Crystal	Space group	Case	Theory	Result	experimental value
BiGa$_{2}$CaBa$_{4}$	I4/mcm, tetragonal	-	DFT-r2SCAN	mean atomic volume 39.9 Å^3/atom	-
silicon ditelluride (010)	Ibam, orthorhombic	-	r²SCAN+rVV10	surface energy σ 0.16 J/m²	-
Na2Zn3O4	C2/c	(110) surface	DFT-r2SCAN	ionisation energy 3.94 eV	-
Sn$_{3}$Th$_{2}$Y$_{3}$ (11$\bar{2}$2)	P6$_{3}$/mcm, hexagonal	-	DFT-r2SCAN	surface energy σ 1.11 J/m²	-
příbramite (copper antimony diselenide)	Pnma, orthorhombic	-	optB86b-vdW	E$_{f}$ -0.13 eV per atom	formation enthalpy -98.49 kJ/mol (powder, 298 K, EMF)
NiTe$_{3}$ (201)	C2/m, monoclinic	no spin	r²SCAN+rVV10	surface energy σ 0.27 J/m²	-
cobalt(IV) oxide	I4$_{1}$/amd, tetragonal	-	r²SCAN+U	ρ 4.92 g/cm3; energy relative to competing phases 228 meV/atom	-
Pt5Cd3	Pmmm	-	DFT-r2SCAN	net magnetization 0.00 Bohr magnetons per atom	-
ZnY$_{2}$Se$_{4}$	Pnma, orthorhombic	-	r²SCAN+rVV10	ρ 4.91 g/cm3; energy relative to competing phases 23 meV/atom; E$_{coh}$ per atom 4.80 eV per atom	-
Au$_{2}$V$_{4}$C$_{3}$	C2/m, monoclinic	-	DFT-r2SCAN	mean atomic volume 11.6 Å^3/atom	-
TaHf$_{2}$AlO$_{8}$	P2, monoclinic	-	DFT-r2SCAN	theoretical E$_{gap}$ 4.03 eV	-
NbV2C2	R-3m	-	DFT-r2SCAN	mean atomic volume 11.1 Å^3/atom	-
silver(III) fluoride	P6$_{1}$22, hexagonal	-	DFT-HSE06	theoretical smallest valence-to-conduction band separation at the same k-point 2.30 eV; theoretical E$_{g}$ (with SOC) 2.06 eV	-
Cs$_{4}$AsSe$_{4}$	P$\bar{1}$, triclinic	-	r²SCAN+rVV10	net magnetization 0.00 Bohr magnetons per atom	-
Ga$_{6}$Zn$_{21}$Li$_{10}$TeO$_{38}$	P3, trigonal	-	DFT-r2SCAN	net magnetization 0.00 Bohr magnetons per atom	-
CoFeGe₂	#4	-	DFT-r2SCAN	max. atomic moment 1.95 Bohr magnetons; μ_0M_s 0.00 T; absolute DOS spin polarization at E$_{F}$ 0.00 %; ferromagnetic stabilization energy relative to the lowest competing magnetic order -27 meV per magnetic atom	-
Zn$_{41}$Hf$_{4}$Sc$_{18}$	P1, triclinic	-	DFT-r2SCAN	E$_{f}$ -0.36 eV per atom	-
Ni$_{2}$RbB$_{2}$	Cmcm, orthorhombic	-	DFT-r2SCAN	surface energy of the most stable facet and termination 0.31 J/m²; work function of the most stable termination of the lowest-energy surface 2.78 eV	-
CdAs2	I4122	(100) surface	DFT-r2SCAN	surface energy σ 0.54 J/m²	-
ThB$_{2}$C (0001)	R$\bar{3}$m, rhombohedral	-	DFT-r2SCAN	surface energy σ 2.01 J/m²	-
InHg$_{2}$AgSe$_{4}$	Cm, monoclinic	-	r²SCAN+rVV10	mean atomic volume 28.1 Å^3/atom	-
Ti$_{4}$ZnN$_{3}$	P6$_{3}$/mmc, hexagonal	-	DFT-r2SCAN	minimum anti-site pair energy 2.67 eV	-
α-caesium chloride	-	-	r²SCAN+rVV10	E$_{ST}$ (hole) 0.84 eV; hole polaron level depth (ε$_{pol}$ − E$_{VBM}$) 2.67 eV; self-trapped hole (STH) migration energy 0.32 eV	-
Y$_{3}$As$_{5}$O$_{12}$	I$\bar{4}$3m, cubic	-	DFT-HSE06	theoretical smallest valence-to-conduction band separation at the same k-point 4.77 eV; theoretical E$_{g}$ (with SOC) 4.60 eV; ρ 4.77 g/cm3; energy relative to competing phases 52 meV/atom	-
Ga$_{6}$Sr$_{5}$O$_{14}$	Cmc2$_{1}$, orthorhombic	-	DFT-r2SCAN	mean atomic volume 14.8 Å^3/atom	-
Cs2O	Pnnm	-	DFT-r2SCAN	E$_{f}$ -1.06 eV per atom	Cs2O (hexagonal, R-3m): formation enthalpy -346 kJ/mol (298 K)
ZnMgSi$_{2}$N$_{4}$ (010)	Pc, monoclinic	another cut	DFT-r2SCAN	surface energy σ 2.15 J/m²	-
SrTh2(CN2)2N2	R-3m	-	DFT-HSE06	theoretical E$_{gap}$ 2.96 eV	-
Cr$_{2}$Ni$_{5}$O$_{8}$	Immm, orthorhombic	-	r²SCAN+U	net magnetization 0.13 Bohr magnetons per atom	-
Cs2La2S3	R-3m	-	r²SCAN+rVV10	sliding barrier ΔE$_{slide}$ 0.03 meV/Å²; interlayer sliding barrier (at the harder gap if there are two) 0.03 meV/Å²	-
IrOs	Pmma, orthorhombic	-	DFT-r2SCAN	B$_{0}$ 406 GPa	-
Cd$_{2}$Li$_{3}$SbO$_{6}$	Fddd, orthorhombic	-	DFT-r2SCAN	modulus of rigidity 53 GPa; Young's modulus of elasticity 135 GPa	-